Compound & Space group & System & measured & Method & Remark & Result \\
\hline
ordered CoSe0.5S0.5 & P-6m2 & - & - & DFT-PBEsol & - & lowest zone-center optical phonon frequency (negative if imaginary) 91.92 cm-1 \\
TiSiO4 & Cmmm & on the lattice of SnSiO4 & - & MACE-MPA-0 (machine-learned potential) & without LO-TO splitting & highest Γ-point phonon frequency 734 cm-1 \\
hexagonal tantalum diboride & - & (0001) in-plane biaxial strain of +0.75% & - & DFT-PBEsol & without LO-TO splitting & highest Γ-point phonon frequency 786 cm-1 \\
Sc5GaN6 & P4/mmm & - & - & PET-OMat-S+D3(BJ) (machine-learned potential) & - & volume per atom 11.0 Å3/atom \\
BAs & P-6m2 & - & BAs (F-43m): volume 13.63 Å³/atom (diffraction) & rev-vdW-DF2 & - & volume per atom 18.6 Å3/atom \\
In2AlP3 & Cc & - & - & MACE-MPA-0+D3(BJ) (machine-learned potential) & - & formation enthalpy -0.31 eV/atom \\
HfSiO4 & P-4m2 & at 20 GPa & HfSiO4 (I41/amd) at ambient pressure: volume 10.73 Å³/atom (diffraction) & AM05 & - & volume per atom 9.0 Å3/atom \\
InAlPAs & Pmn21 & - & - & optB88-vdW & doubtful: it includes the strain energy of another functional's geometry & formation enthalpy -0.40 eV/atom \\
GaAlAsSb & R3m & (0001) in-plane biaxial strain of +2.4%, no out-of-plane cell relaxation & - & PET-OMAD-S (machine-learned potential) & - & lowest zone-center optical phonon frequency (negative if imaginary) 55.84 cm-1 \\
ordered In0.5Al0.5N & P3m1 & (11-20) in-plane biaxial strain of -1% & - & DFT-PBEsol & - & lowest zone-center optical phonon frequency (negative if imaginary) 140.4 cm-1 \\
Sb3AsSe3 & R3m & +2.4% uniaxial strain parallel to [1-100] & - & PBE+D3(BJ) & doubtful & hole effective mass (harmonic mean over directions) 0.775 m0 \\
HgS & P3221 & on the lattice of HgSe & unstrained HgS (α (cinnabar, hexagonal), P3121): band gap 2.0 eV & GW (G₀W₀@PBE) & - & calculated energy band gap 3.24 eV \\